When tetragonal SrCuSeF [P4/nmm, No. 129] (ε_[110] = +1%, uniaxial) is calculated with r2SCAN, the volume is 18.2 Å³/atom. Measurements on unstrained SrCuSeF (P4/nmm) find a volume of 18.25 Å³/atom (diffraction).
When tetragonal Y2IrAgC [P4/mmm, No. 123] is calculated with r2SCAN, the volume is 19.4 Å³/atom.
When trigonal Hf3TiC2Ge2 [P3m1, No. 156] is calculated with PBEsol, the volume is 14.9 Å³/atom.
We ran HSE06 on orthorhombic Cd4SnSe5 [Imm2, No. 44] and found that its volume is 30.7 Å³/atom.
When Sc2PdAu3 [P4mm] is calculated with HSE06, the volume is 18.0 Å³/atom.
When orthorhombic Nb5Pt [Cmmm, No. 65] is calculated with PBEsol, the volume is 17.0 Å³/atom.
When tetragonal lead diselenide [I4/mcm, No. 140] (ε_[100] = -0.75%, uniaxial) is calculated with optB88-vdW, the volume is 28.7 Å³/atom.
When orthorhombic ScAuOSe [Cmme, No. 67] is calculated with HSE06, the volume is 17.1 Å³/atom.
We ran HSEsol on tetragonal Sc2ZrTiAu8 [I4/mmm, No. 139] and found that its volume is 17.6 Å³/atom.
When hexagonal Y2CSe [P6_3/mmc, No. 194] is calculated with mBEEF, the volume is 20.4 Å³/atom.
When A15 trivanadium silicide (ε_[111] = +0.8%, uniaxial) is calculated with r2SCAN, the volume is 12.8 Å³/atom. Measurements on unstrained V3Si (Pm-3n) find a volume of 13.03 Å³/atom (diffraction).
We ran HSE06 on orthorhombic zirconium monogermanide [Cmcm, No. 63] and found that its volume is 18.6 Å³/atom.
We ran r2SCAN on beta-barium hexafluorozirconate and found that its volume is 15.0 Å³/atom. When it is measured, the volume is 15.02 Å³/atom (293 K, diffraction).
We ran PBEsol on orthorhombic Sc3Hf2AlRh6 [Immm, No. 71] and found that its volume is 15.9 Å³/atom.
We ran PBEsol on orthorhombic La2PdCu3 [Pmm2, No. 25] and found that its volume is 20.3 Å³/atom.
We ran r2SCAN+rVV10 on rhombohedral LaYS2 [R-3m, No. 166] and found that its volume is 23.0 Å³/atom.